Simulation summary

DFT-r2SCAN gives Co$_2$Pd$_3$ZnAl$_3$ in I4mm, tetragonal an enthalpy of formation of -0.59 eV/atom.
r²SCAN+rVV10 predicts that TiCoZnSb$_2$ in R3m, rhombohedral has an enthalpy of formation of -0.31 eV/atom.
DFT-r2SCAN gives WRe$_3$C$_2$ in P$\bar{6}$m2, hexagonal a D$_{calc}$ of 18.12 g/cm^3, a formation energy with respect to competing phases of 14 meV per atom, an E$_{coh}$ of 7.72 eV/atom and a total density of states (TDOS) at E$_F$ of 0.23 per eV per atom.
HSE06 fit to orders predicts that MnTcO$_3$ in R32, rhombohedral (transition: Néel) has a Néel temperature in the mean-field approximation from a fit to HSE06 energies of magnetic configurations of 530 K, a HSE06 Weiss constant from a fit to ordered spin states of -731 K, a spin-wave bandwidth (HSE06, total-energy mapping) of 106 meV and a spin-wave velocity (HSE06, total-energy mapping) of 13.0 km s⁻¹.
DFT-r2SCAN predicts that MgMnB$_4$ in P6/mmm, hexagonal has a D$_{calc}$ of 3.86 g/cm^3, a formation energy with respect to competing phases of 46 meV per atom, an E$_{coh}$ of 5.20 eV/atom and a total density of states (TDOS) at E$_F$ of 0.27 per eV per atom.
DFT-r2SCAN gives Cu$_5$Si$_2$S in R$\bar{3}$m, rhombohedral a D$_{calc}$ of 5.88 g/cm^3, a formation energy with respect to competing phases of 136 meV per atom, an E$_{coh}$ of 4.04 eV/atom and a total density of states (TDOS) at E$_F$ of 0.29 per eV per atom.
DFT-r2SCAN gives Ba$_3$SrAl$_2$Os$_2$O$_{12}$ in Pn$\bar{3}$m, cubic a magnetisation μ₀M with spins free to rotate of 0.00 T and a net magnetization per magnetic atom after relaxation of the spin directions of 0.00 μB.
DFT-r2SCAN predicts that scandium vanadate in P2$_1$, monoclinic has a bulk modulus K of 151 GPa. When ScVO4 (zircon, I41/amd) is measured, the bulk modulus is 178 GPa (300 K, high-pressure powder XRD).
r²SCAN+rVV10 gives SiSb4 in P-3m1 a mean atomic volume of 29.1 A^3/atom.
DFT-r2SCAN gives zincblende chromium(II) sulfide a G of 8 GPa and a Young's modulus of 23 GPa.
r²SCAN+rVV10 predicts that CaBi(AsO4)Cl2 in P-1 has a first-step weight loss due to O$_2$ release of 2.3 %.
DFT-HSE06 gives Be$_5$CN$_2$ in R$\bar{3}$m, rhombohedral a computed E$_{gap}$ of 1.92 eV.
DFT-r2SCAN predicts that BaSrGa2Se5 in P-1 has an enthalpy of formation of -1.47 eV/atom.
DFT-r2SCAN gives K$_2$TaNb$_3$O$_{11}$ in P1, triclinic a bulk modulus K of 142 GPa.
r²SCAN+rVV10 gives AgTaSb2S6 in P-1 a D$_{calc}$ of 5.12 g/cm^3, a formation energy with respect to competing phases of 35 meV per atom and an E$_{coh}$ of 4.09 eV/atom.
DFT-r2SCAN predicts that palladium silicide in I4/mmm, tetragonal has a net magnetic moment μ of 0.00 μB/atom.
DFT-r2SCAN predicts that Ta$_2$VC$_2$ in R$\bar{3}$m, rhombohedral has a D$_{calc}$ of 12.21 g/cm^3, a formation energy with respect to competing phases of 66 meV per atom, an E$_{coh}$ of 7.79 eV/atom and a total density of states (TDOS) at E$_F$ of 0.32 per eV per atom.
DFT-r2SCAN predicts that BaAlSn3 in Cm has an enthalpy of formation of -0.41 eV/atom.
r²SCAN+rVV10 gives Co$_5$SiP$_2$ in Pbam, orthorhombic a net magnetic moment μ of 0.40 μB/atom.
r²SCAN+rVV10 gives CoScVS4 in C2/m a D$_{calc}$ of 3.56 g/cm^3, a formation energy with respect to competing phases of 87 meV per atom and an E$_{coh}$ of 5.09 eV/atom.
DFT-r2SCAN gives Ca$_2$WAl in P6$_3$/m, hexagonal a D$_{calc}$ of 4.93 g/cm^3, a formation energy with respect to competing phases of 348 meV per atom, an E$_{coh}$ of 3.74 eV/atom and a total density of states (TDOS) at E$_F$ of 0.60 per eV per atom.
r²SCAN+rVV10 gives MgMoF$_8$ in P4/mcc, tetragonal a net magnetic moment μ of 0.00 μB/atom.
r²SCAN+rVV10 predicts that PdZrF8 in Pc has a mean atomic volume of 12.0 A^3/atom.
DFT-r2SCAN predicts that Zn$_3$ZrO$_5$ in Pc, monoclinic has a D$_{calc}$ of 5.81 g/cm^3, a formation energy with respect to competing phases of 29 meV per atom and an E$_{coh}$ of 5.01 eV/atom.